Computed values

crystal & space group & system & method & remark & result & observed \\
\hline
NbWMo2S5Se3 & - & atomically thin sheet, isotropic in-plane strain of +2% & GFN1-xTB (tight binding) & - & density of states within about 0.2 eV of the Fermi level 0.575 states/eV per atom; energy relative to the unstrained cell 6.986 meV/atom; mean in-plane stress, positive in tension 1.803 N/m & - \\
Al4TeSe2S & #156 & - & PBE+D3(BJ) & without LO-TO splitting & highest zone-center phonon frequency 460 cm-1 & - \\
La2TiGaO6 & #123 & - & MACE-MPA-0 (machine-learned potential) & - & shear modulus (Hill average) 85.57 GPa; Young's modulus (Hill average) 223.9 GPa; elastic constant C11 317.8 GPa; elastic constant C12 133.1 GPa; elastic constant C13 139.7 GPa; elastic constant C33 292.4 GPa & - \\
Hf2Zr2NbN5 & Cm & - & PBE & - & density of states within about 0.2 eV of the Fermi level 0.266 states/eV per atom & - \\
CrN & #194 & - & SevenNet-l3i5 (machine-learned potential) & - & volume 8.0 Å³/atom & CrN (Fm-3m): volume = 8.92 Å³/atom (diffraction) \\
Ti2Nb3CrN6 & Cm & - & PET-OMat-S (machine-learned potential) & - & formation energy -1.13 eV/atom & - \\
Zn2As2O7 & #12 & -1.2% biaxial strain parallel to (010) & PBE+D3(BJ) & - & hole mass (harmonic mean over directions) 1.820 m_e & - \\
YScGaN3 & Imm2 & +3% biaxial strain in the (001) plane & mBJ & - & calculated band gap 1.88 eV & - \\
InTaO4 & #65 & - & MACE-MPA-0 (machine-learned potential) & - & volume 12.9 Å³/atom & InTaO4 (P2/c): volume = 11.98 Å³/atom (diffraction) \\
Zn4GeSiO8 & #82 & applied [001]–[100] shear of +3.6% & SevenNet-l3i5 (machine-learned potential) & - & energy relative to the unstrained cell 2.976 meV/atom; shear stress 2.170 GPa & - \\
GaSc3O6 & #146 & +1% biaxial strain parallel to (0001) & r2SCAN & - & strain normal to the (0001) plane -0.893 % & - \\
Al4SbAs3 & #215 & at the lattice parameters of Ga4SbAs3 & PBE & - & shear modulus (Hill average) 36.15 GPa; Young's modulus (Hill average) 89.99 GPa; elastic constant C11 92.69 GPa; elastic constant C12 41.76 GPa; elastic constant C44 45.72 GPa & - \\
In2PSb & #115 & - & PBEsol & - & lattice constant a 4.377 Å; lattice constant c 6.201 Å; density 5.345 g/cm³; mean distance to the nearest neighbour 2.639 Å & - \\
Ti2NbVO8 & #47 & +2% biaxial strain parallel to (100) & SevenNet-0 (machine-learned potential) & - & volume 11.4 Å³/atom & - \\
Pb2ZrSnO6 & #25 & - & SevenNet-l3i5 (machine-learned potential) & - & lowest optical phonon at the zone centre (negative if imaginary) -60.76 cm⁻¹ & - \\
CuGaSi & #129 & -3% biaxial strain parallel to (001) & LDA & - & calculated band gap 0.00 eV & - \\
In2AlAs3 & #156 & - & PBE+D3(BJ) & - & calculated band gap 0.25 eV & - \\
NiAs-type CrTe & - & non-spin-polarized & r2SCAN & - & density of states within about 0.4 eV of the Fermi level 0.942 states/eV per atom & - \\
In2TeSe & P63mc & - & r2SCAN+D3(BJ) & without LO-TO splitting & highest zone-center phonon frequency 215 cm-1 & - \\
W3MoO12 & Pmm2 & +1.6% biaxial strain in the (001) plane & PET-MAD-S 1.6 (machine-learned potential) & - & energy relative to the unstrained cell 8.283 meV/atom; mean in-plane stress, positive in tension 5.959 GPa & - \\
CuSn2 & #139 & - & PBE+D3(BJ) & - & formation energy 0.06 eV/atom & - \\
SrCaAl2O6 & #123 & -1.5% uniaxial deformation along [001] & PBE & - & mean transverse strain 0.393 % & - \\
WSe2 & - & atomically thin sheet, isotropic in-plane strain of +0.5% & HSE03 & - & calculated smallest direct gap 1.767 eV & - \\
WMo3S3Te5 & #6 & -1.6% biaxial strain parallel to (001) & rev-vdW-DF2 & - & hole mass (harmonic mean over directions) 1.867 m_e; energy relative to the unstrained cell 7.085 meV/atom; mean in-plane stress, positive in tension -3.058 GPa & - \\